DFT results

r²SCAN predicts that CoOs3As8 (space group C2/m) has an energy of formation of -0.3 eV per atom.
r²SCAN gives Tc₂Cr₂Ti₃ (space group R3̄m) an energy of formation of -0.3 eV per atom.
r²SCAN+U gives V₂CuO₆ (space group P1̄) an energy of formation of -2.0 eV per atom.
r²SCAN+rVV10 predicts that Cd2In2Se5 (space group R3m) (no spin) has an energy of formation of -0.7 eV per atom.
r²SCAN gives Al5O3N3 (space group Pmm2) an energy of formation of -2.3 eV per atom.
r²SCAN gives Mn₅Si₃B (space group P6₃/mcm) an energy of formation of -0.3 eV per atom.
r²SCAN predicts that NiBaC₂ (space group P4/nmm) has an energy of formation of -0.1 eV per atom.
r²SCAN gives Hf₁₂N₁₃ (space group P1̄) an energy of formation of -1.9 eV per atom.
r²SCAN gives Li15CrO8 (space group Cm) an energy of formation of -1.7 eV per atom.
r²SCAN+rVV10 predicts that Ba₂KPCl₂ (space group P6₃mc) has an energy of formation of -2.1 eV per atom.
r²SCAN+rVV10 predicts that PdS₂ (space group Fd3̄m) has an energy of formation of -0.2 eV per atom. Experiment gives PdS2 (Pbca) a formation enthalpy of -0.28 eV/atom (298 K, thermochemical tables).
r²SCAN gives BiPd₅RhMg₅ (space group P4/nmm) an energy of formation of -0.6 eV per atom.
r²SCAN+rVV10 predicts that Al₂SrTe₄ (space group Fddd) has an energy of formation of -1.0 eV per atom.
r²SCAN predicts that TiMgLa₂O₆ (space group P2₁/c) has an energy of formation of -3.6 eV per atom.
r²SCAN gives HfSi₂N₄ (space group Pnma) an energy of formation of -1.2 eV per atom.
r²SCANh gives V₇CrMg₃₂O₄₀ (space group P2/m) an energy of formation of -2.9 eV per atom.
r²SCAN gives Sn₃Al₂Ir₃Ru₃Ta₅Li₂ (space group C2) an energy of formation of -0.6 eV per atom.
r²SCAN predicts that Ag2Mg2O3 (space group R-3m) has an energy of formation of -1.7 eV per atom.
r²SCAN+rVV10 predicts that PaRbSb₂ (space group R3̄m) has an energy of formation of -0.6 eV per atom.
r²SCANh predicts that In₆Cu₇AcO₁₄ (space group R3̄) has an energy of formation of -1.5 eV per atom.
r²SCAN predicts that Ba2PbHf2O7 (space group P4/nmm) has an energy of formation of -3.2 eV per atom.
r²SCAN gives Ta₁₁AuLu₄O₃₆ (space group P1̄) an energy of formation of -3.0 eV per atom.
r²SCAN predicts that ScSbO3 (space group P-31c) has an energy of formation of -2.6 eV per atom.
r²SCAN+rVV10 predicts that CaCs₂H₂Cl₂ (space group I4/mmm) has an energy of formation of -1.6 eV per atom.